Computed values

DFT (r2SCAN) run on orthorhombic KEr₂CuSe₄ [Cmcm] finished: density = 6.25 g/cm³, energy above competing phases = -11 meV/atom
DFT (r2SCAN) run on cubic Th (thorium) [Fm3̄m], spin-paired calculation finished: bulk modulus = 56 GPa; vs lab value: Th (α, Fm-3m): bulk modulus = 58 GPa
r2SCAN+U run on monoclinic Cu₂NiSiO₅ [C2/m] finished: density = 4.82 g/cm³, energy above competing phases = 42 meV/atom
r2SCAN+rVV10 run on monoclinic Zn₂HfO₄ [C2/m], (100) surface finished: ionization energy = 6.27 eV
r2SCAN+rVV10 run on hexagonal CrNb₄S₈ [P6₃/mmc] finished: net magnetic moment = 0.00 μB/atom
DFT (r2SCAN) run on LiAg2F4 [Fddd], (131) surface finished: surface energy = 0.32 J/m2
hybrid DFT (HSE06) run on rhombohedral Y₂CSe [R3̄m] finished: computed band gap = 0.37 eV
diffusion Monte Carlo on cohesion (with LDA's fixed nodes, against r2SCAN) run on cubic SrO (strontium oxide) [Pm3̄m] finished: correction by diffusion Monte Carlo to the cohesive energy = -0.12 eV per atom
hybrid DFT (HSE06) run on orthorhombic Ag₂SnTeS₂ [Cmc2₁] finished: computed band gap = 1.10 eV
UppASD on a fit to orders in HSE06 run on LiNbO3-type FeInO3 [R3c] finished: Néel temperature that the spin dynamics takes = 563 K, frequency of the highest magnons at 300 K = 12.2 THz, width of the highest magnons' line at 300 K = 1.2 THz
r2SCAN+rVV10 run on rhombohedral SbSiSe₃ [R3̄] finished: net magnetic moment = 0.00 μB/atom
DFT (r2SCAN) run on Fe9Ge [C2/m] finished: shear modulus = 82 GPa, Young's modulus = 212 GPa
DFT (r2SCAN) run on rhombohedral SrCa₂(PO₄)₂ [R3̄m] finished: formation energy = -3.12 eV/atom
DFT (r2SCAN) run on monoclinic MnSiB [P2₁/m] finished: volume = 9.8 Å³/atom
derived from r2SCAN and from diffusion Monte Carlo on cohesion (with LDA's fixed nodes) run on tetragonal Ba₂SeO₅ [I4mm] finished: cohesive energy per volume by diffusion Monte Carlo = 0.267 eV/Å³
r2SCAN+U run on rhombohedral CoSnF₆ [R3̄] finished: volume = 13.4 Å³/atom; vs lab value: volume = 13.65 Å³/atom (diffraction)
DFT (r2SCAN) run on orthorhombic NaBaAlH₆ [Pnma] finished: shear modulus = 22 GPa, Young's modulus = 55 GPa
DFT (r2SCAN) run on double perovskite Ca₂InOsO₆ finished: net magnetic moment = 0.00 μB/atom
r2SCAN, harmonic run on La3YO6 [R-3] finished: lowest optical phonon at Γ (negative if imaginary) by r2SCAN = 75 cm⁻¹, highest phonon at Γ without the LO shift by r2SCAN = 557 cm⁻¹, lowest phonon among the waves that double the cell (negative if imaginary) by r2SCAN = 54 cm⁻¹, most imaginary phonon (negative, or 0 if there is none) by r2SCAN = 0 cm⁻¹, top of the phonon spectrum by r2SCAN = 586 cm⁻¹, mean phonon frequency by r2SCAN = 269 cm⁻¹
DFT (r2SCAN) run on monoclinic Fe₈Co₂Ga [C2/m], (401̄) surface finished: work function = 3.98 eV
DFT (r2SCAN) run on C15 ZrW₂, (331) surface finished: work function = 3.73 eV
an optimally tuned hybrid (PBE-based) run on CsMgI3 [P63/mmc] finished: tuned share of exact exchange at short range = 46.8 %, spread of the Wannier function that it's tuned on = 2.50 Å²
the RPA on formation and cohesion (on r2SCAN's orbitals) run on Sr5CaO6 [C2/m] finished: cohesive energy by the RPA = 5.05 eV per atom, formation energy by the RPA = -3.06 eV per atom
DFT (r2SCAN) run on orthorhombic Ca₃CrN₃ [Cmcm] finished: shear modulus = 55 GPa, Young's modulus = 139 GPa